Computed values

1. (010) monoclinic GeSn<sub>2</sub>N<sub>4</sub> surface (P2<sub>1</sub>/m), 6.6 Å thick: vdW-DF-cx calculated bandgap energy 0.42 eV
2. KSbS2 (C2/c): HSE06@PBE calculated bandgap energy 2.32 eV; vs experimental value: band gap = 1.67 eV (polycrystal, 300 K, database entry flagged as not calculated)
3. monoclinic In<sub>2</sub>AlGa<sub>5</sub>N<sub>2</sub>As<sub>6</sub> (Cm): PBE+D2 calculated bandgap energy 0.00 eV
4. wurtzite CdTe: PBE0@PBE calculated bandgap energy 1.99 eV; vs experimental value: CdTe (P63mc): band gap = 1.47 eV (film, UV-Vis absorption)